Computed values

NaO (space group Immm, orthorhombic), biaxial ε∥ = -3.6%, (010) plane by r2SCAN+D3(BJ) → volume per atom 12.2 Å³/atom; vs lab value: unstrained NaO (P-62m): volume 12.40 Å³/atom (diffraction)
Ti₂NbTa₂C₅ (space group R3m, rhombohedral), uniaxial [0001] strain of -2.25% by PET-OMAD-S (machine-learned potential) → volume per atom 10.5 Å³/atom
Ta₂Zr₃Al (space group R32, rhombohedral) by DFT-PBE → DOS within ~0.2 eV of EF 1.044 states/eV per atom
cubic perovskite BaTiO₃ by PBE+U → volume per atom 13.3 Å³/atom; vs lab value: volume 12.86 Å³/atom (diffraction)
MoSTe (space group Cm, monoclinic), uniaxial [001] strain of +4.5% by PBE+D3(BJ) → a-axis length 13.35 Å, b-axis lattice constant 3.301 Å, unit-cell edge length c 5.983 Å, theoretical density 6.584 g/cm^3, mean nearest-neighbor separation 2.512 Å, shortest S–X distance (X in the first shell) 2.413 Å
CdGeTi₂O₆ (space group R3, rhombohedral) by PBEsol+U → calculated Eg (direct) 2.087 eV
TiSi3O8 (space group R3m), +3.38% shear strain between [0001] and [1-100] by DFT-PBE (remark: doubtful) → electron effective mass 4.28 m_e
Cu₆STe₅ (space group Pmm2, orthorhombic) by PBE+D3(BJ) → DOS within ~0.4 eV of EF 0.484 states/eV per atom
Y2Re4SiGeC2 (space group Amm2), -1.2% biaxial strain in the (001) plane by MACE-MPA-0 (machine-learned potential) → volume per atom 15.8 Å³/atom
CsCd4P3 (space group R-3m) by PET-OMat-S (machine-learned potential) → frequency of the lowest Γ-point optical mode (negative values denote imaginary frequencies) 35.83 cm^-1
ZrTi₃O₈ (space group I-42m, tetragonal) by DFT-PBEsol → calculated Eg (direct) 2.575 eV
TiMo₂ (space group Fmmm, orthorhombic) by DFT-PBE → DOS within ~0.2 eV of EF 1.063 states/eV per atom, avg. Fermi velocity vF 4.490 10⁵ m/s